Calculations on AuScO2 (P6_3/mmc) (+0.5% biaxial strain in the (0001) plane) with LAK (remark: doubtful) yield a mean electron effective mass of 0.65 m_e.
Calculations on AgYOS (R-3m) (on the lattice of YAgOSe) with HSE06 yield a theoretical band gap of 1.83 eV.
Experiment gives Ga2Mg (P63/mmc) a volume of 19.01 Å³/atom (diffraction). With r2SCAN, we obtain for Ga2Mg (P6/mmm) a volume of 18.0 Å³/atom.
Calculations on NbCsCl6 (R-3) with PET-MAD-S 1.6 (machine-learned potential) yield an elastic constant C44 of 5.36 GPa, a Poisson's ratio (Hill average) of 0.259, a longitudinal speed of sound in a polycrystal of 2.567 km/s, a transverse speed of sound in a polycrystal of 1.464 km/s and an elastic Debye temperature of 156.3 K.
With B3LYP, we obtain for Al2NP (Pmc2_1) (-3% uniaxial strain along [010]) a theoretical band gap of 2.19 eV.
With HSE06, we obtain for PdPt6Ti (P4/mmm) (at 15 GPa) a lowest optical phonon at the zone centre (negative if imaginary) of 94.59 cm⁻¹.
With r2SCAN, we obtain for ZnMgO2 (Cmmm) (+1.5% biaxial strain in the (001) plane) a lattice constant a of 7.883 Å, a lattice constant b of 7.897 Å, a lattice constant c of 3.223 Å, a density of 4.029 g/cm³, a mean distance to the nearest neighbour of 1.953 Å and a shortest distance from O to its first shell of neighbours of 1.942 Å.
Calculations on Sn7Se5Te2 (R-3m) with HSE06 yield a theoretical band gap of 0.00 eV.
With HSE06, we obtain for NiAs-type SnPt (P6_3/mmc) (+0.8% biaxial strain in the (11-20) plane) a lowest optical phonon at the zone centre (negative if imaginary) of 76.88 cm⁻¹.
With r2SCAN, we obtain for PtScMg (Cmcm) (remark: without LO-TO splitting) a highest zone-center phonon frequency of 388 cm-1.
Calculations on BiAgFr2Br3Cl3 (Fmm2) with r2SCAN yield a mean distance from Br to its 2 nearest neighbours of 2.840 Å.
Calculations on V2Se (P4/nmm) with rVV10 yield a lowest optical phonon at the zone centre (negative if imaginary) of 43.47 cm⁻¹.